First-principles data

[GGA-PBEsol] Sr6ZnAl in Pmmm: density of states within about 0.4 eV of the Fermi level = 0.985 states/eV per atom
[GGA-PBEsol] LiMn2Rh3 in P4/mmm: volume = 12.6 Å³ per atom
[AM05] Li4CuBr5 in R3m, +2% uniaxial strain along [11-20], other dimensions held: mean electron effective mass = 0.37 electron masses
[WC] CuS2F in C2221 (remark: doubtful: it includes the strain energy of another functional's geometry): formation energy = -0.76 eV per atom
[AM05] BaYCu2Sn2 in P-3m1, constrained to the BaYCu2Pb2 lattice: density of states within about 0.2 eV of the Fermi level = 0.458 states/eV per atom
[HSEsol] NiCuAl in Imma: calculated band gap = 0.00 eV
[HSE] Na5AuAs2 in R-3m: formation energy = -0.52 eV per atom
[GGA-PBEsol] Be5Fe in F-43m, ε_[001] = -3%, uniaxial: volume = 8.0 Å³ per atom
[PET-OMat-S (machine-learned potential)] TiWNiAl5 in P2 (remark: without LO-TO splitting): highest zone-center phonon frequency = 396 cm⁻¹
[rev-vdW-DF2] CdTe in P-3m1: elastic constant C13 = 7.71 GPa, elastic constant C33 = 27.97 GPa, elastic constant C44 = 3.39 GPa, Poisson's ratio (Hill average) = 0.327 [experiment: CdTe (F-43m): Poisson's ratio 0.4]
[r2SCAN+D3(BJ)] Na2Bi2O2SSe in P4mm: hole mass (harmonic mean over directions) = 0.766 m_e
[LDA] Ta2Cr in I4/mmm, ε_[110] = +0.5%, uniaxial: calculated band gap = 0.00 eV
[HSE] Ti2Fe2RhPdAl2 in P-4m2: largest spin moment on one atom = 1.557 μB
[GGA-PBEsol] Cu4FeSi2S7 in C2 (remark: not the ground state): formation energy = -0.48 eV per atom
[BEEF-vdW] Al2Zr2Se3S3 in Pm: volume = 21.5 Å³ per atom
[LAK] chromium monosilicide in P213, ε_[110] = -1.5%, uniaxial: density of states within about 0.2 eV of the Fermi level = 0.902 states/eV per atom
[GGA-PBEsol] TlRhSe2 in R-3m, constrained to the KRhSe2 lattice: bulk modulus = 56 GPa
[GFN1-xTB (tight binding)] moissanite-6H (carborundum): shear modulus (Hill average) = 135.7 GPa, Young's modulus (Hill average) = 333.2 GPa, elastic constant C11 = 399.2 GPa, elastic constant C12 = 125.5 GPa, elastic constant C13 = 84.57 GPa, elastic constant C33 = 450.2 GPa [experiment: shear modulus 183 GPa (α (mainly 6H), ceramic, pressureless sintered with B, residual graphite, density 3.163 g/cm3, ultrasonic wave speeds), Young's modulus 450 GPa (α (6H)), C11 500 GPa (6H, 300 K, ultrasonic resonance), C12 95 GPa (6H, single crystal), C13 52 GPa (6-layer polytype, single crystal, 300 K), C33 564 GPa (6H, 70 to 300 K)]
[BEEF-vdW] MnCo2Ga3 in P4/mmm, at 4 GPa: calculated band gap = 0.00 eV
[HSEsol] Ag2CdZn3Ga2S8 in P1, +3% uniaxial strain along [010]: calculated smallest direct gap = 2.490 eV
[HSE] Ti5FeSn2O in Cm: calculated band gap = 0.00 eV
[SevenNet-l3i5 (machine-learned potential)] Mg2WN3 in C2/c: formation energy = -0.78 eV per atom
[PET-OMat-S (machine-learned potential)] Co2AuSn in P4/mmm: lowest optical phonon at the zone centre (negative if imaginary) = 86.66 cm⁻¹
[r2SCAN+D3(BJ)] AuGaSeTe in R3m, constrained to the TlGaSeTe lattice: density of states within about 0.2 eV of the Fermi level = 0.536 states/eV per atom
[HSE] Au2AgIn in I4/mmm: bulk modulus = 107 GPa
[r²SCAN] CrOCl, sheet, +1% uniaxial strain in its plane, at right angles to a shortest lattice vector: ionization potential = 6.57 eV
[r2SCAN+rVV10] FeC4O4 in Ibam: lattice constant a = 6.614 Å, lattice constant b = 13.61 Å, lattice constant c = 5.425 Å, density = 2.284 g/cm³, mean distance to the nearest neighbour = 1.223 Å, shortest distance from O to its first shell of neighbours = 1.151 Å
[HISS] Mg4PdPt2 in R-3m: density of states within about 0.2 eV of the Fermi level = 0.262 states/eV per atom
[r²SCAN] MgZnS2 in R3m: lowest optical phonon at the zone centre (negative if imaginary) = 58.71 cm⁻¹, mean electronic relative permittivity = 4.542, long-wavelength refractive index (mean over directions) = 2.131, birefringence (extraordinary less ordinary index) = -0.038
[HSE] GeBi2Se2Te2 in R-3m, at 2 GPa: calculated band gap = 0.00 eV
[TASK] CsSrCO3F in P-6m2, (11-20) biaxial strain, ε∥ = -3%, ε⊥ = 0: mean electron effective mass = 1.39 electron masses
[r²SCAN] MgLaCo2Sb2 in P-3m1: density of states within about 0.2 eV of the Fermi level = 0.636 states/eV per atom